Calculated properties

- Pt<sub>3</sub>Ni<sub>4</sub>Cu [I4/mmm, no. 139]: PBEsol bulk elastic modulus 234 GPa
- Ni<sub>9</sub>ZnGa<sub>2</sub> [P4/mmm, no. 123]: PET-OMat-S (machine-learned potential) bulk elastic modulus 177 GPa
- C<sub>18</sub>H<sub>19</sub>Cl<sub>2</sub>FeN<sub>6</sub>O<sub>3</sub>S<sub>2</sub> [Cc, no. 9]: rVV10 (remark: doubtful: the run may have ended in a false, metastable or unconverged electronic or spin state) bulk elastic modulus 15 GPa
- Ba<sub>2</sub>GeTe<sub>3</sub> [P-3m1, no. 164]: PBEsol bulk elastic modulus 38 GPa
- Mg<sub>2</sub>OsGa<sub>3</sub> [R-3m, no. 166]: SevenNet-l3i5 (machine-learned potential) bulk elastic modulus 110 GPa
- CoPtFe6 [P-6m2]: PET-OMat-S (machine-learned potential) (remark: not the ground state) bulk elastic modulus 166 GPa
- ScAg<sub>2</sub>Zn [Fm-3m, no. 225]: PBEsol bulk elastic modulus 102 GPa
- Ti<sub>3</sub>W [Immm, no. 71]: r2SCAN bulk elastic modulus 140 GPa
- Fe9Co2Ni [P4/mmm]: r2SCAN bulk elastic modulus 187 GPa
- TaNbAs<sub>2</sub>P<sub>2</sub> [Pm, no. 6]: SevenNet-l3i5 (machine-learned potential) bulk elastic modulus 144 GPa
- SrCu [P63/mmc]: PBEsol bulk elastic modulus 26 GPa
- zinc-blende FeN: SevenNet-0 (machine-learned potential) bulk elastic modulus 248 GPa [expt.: FeN (P63/mmc): bulk modulus = 185 GPa (single crystal, single-crystal synchrotron XRD in a diamond anvil cell)]
- Cr2RhPt [Cmmm]: r2SCAN (remark: not the ground state; doubtful) bulk elastic modulus 291 GPa
- Sc<sub>3</sub>CuO [Cmcm, no. 63]: MACE-MPA-0 (machine-learned potential) bulk elastic modulus 98 GPa
- BaMgAg<sub>2</sub>Al [C2, no. 5]: PET-OMAD-S (machine-learned potential) bulk elastic modulus 45 GPa
- Cr<sub>6</sub>C<sub>5</sub> [C2/m, no. 12]: SevenNet-l3i5 (machine-learned potential) bulk elastic modulus 271 GPa